First-principles data

yttrium lutetium oxide (YLuO3) [I4/mcm] by vdW-DF-cx -> volume 14 Å³ per atom
BaSiCO [P3m1] by DFT (LDA) -> volume 18 Å³ per atom
Ag3IBr2 [P-3m1] by DFT-PBE -> volume 26 Å³ per atom
Fe-Pt-Ni compound FePtNi2 [Cmmm] by PET-OMat-S (machine-learned potential) -> volume 12 Å³ per atom
ordered PtGe0.375Si0.625 [Pm], +1% biaxial strain parallel to (001) by DFT-PBEsol -> volume 16 Å³ per atom
Ba3ZrNb2O9 [P4/mmm] by DFT-PBEsol -> volume 14 Å³ per atom
strontium hafnium titanium oxide (Sr3HfTi2O9) [P4/mmm], +0.8% biaxial strain parallel to (110) by MACE-MPA-0+D3(BJ) (machine-learned potential) -> volume 13 Å³ per atom
lithium magnesium niobium oxide (Li2MgNb2O7) [I4/mmm] by DFT-PBEsol -> volume 11 Å³ per atom
Fe-Pt-Pd compound Fe2PtPd [Pmmm] by DFT-PBE -> volume 14 Å³ per atom
chalcopyrite CuGaSe2, +1% biaxial strain parallel to (001) by DFT-PBE -> volume 23 Å³ per atom; vs observed: unstrained CuGaSe2 (I-42d): volume 21.76 Å³/atom (293 K, diffraction)
In2BAs3 [P3m1], +1% [0001] uniaxial strain by MACE-MPA-0 (machine-learned potential) -> volume 25 Å³ per atom
CuP2BiSe6 [P-31c], +1.5% [11-20] uniaxial strain by MACE-MPA-0+D3(BJ) (machine-learned potential) -> volume 24 Å³ per atom; vs observed: unstrained CuP2BiSe6 (P-31c): volume 24.57 Å³/atom (293 K, diffraction)
ordered Mo0.5W0.5S2 [C2/m] by PBE+D3(BJ) -> volume 17 Å³ per atom
Cd2ZnSTe2 [Imm2], +1% biaxial strain parallel to (001) by DFT (LDA) -> volume 28 Å³ per atom
tin antimonide (SnSb) [F-43m] by vdW-DF-cx -> volume 39 Å³ per atom; vs observed: SnSb (Fm-3m): volume 28.79 Å³/atom (diffraction)
In2AlPAs2 [I-4m2] by DFT (LDA) -> volume 25 Å³ per atom
HfZrVN3 [P3m1], -0.8% biaxial strain in the (0001) plane by DFT (r2SCAN) (remark: doubtful) -> volume 11 Å³ per atom
niobium tungsten chromium nitride (NbWCrN3) [P3m1] by MACE-MPA-0 (machine-learned potential) (remark: not the ground state) -> volume 10 Å³ per atom
V2CN [P4/mmm], -1.6% biaxial strain parallel to (110) by GFN1-xTB (tight binding) -> volume 8 Å³ per atom
ordered PbZr0.5Ti0.5O3 [Imm2] by DFT-PBE -> volume 14 Å³ per atom
In2SbCl [R-3m] by DFT-PBEsol -> volume 28 Å³ per atom
klockmannite CuSe [P63/mmc] by PET-OMAD-S (machine-learned potential) -> volume 19 Å³ per atom; vs observed: volume 19.31 Å³/atom (diffraction)
Sr-Pt-Bi compound SrPtBi [P-6m2], at 2 GPa by DFT-PBEsol -> volume 26 Å³ per atom
platinum palladium nickel germanide (PtPdNi2Ge4) [Pm], -3% [001] uniaxial strain by MACE-MPA-0 (machine-learned potential) -> volume 15 Å³ per atom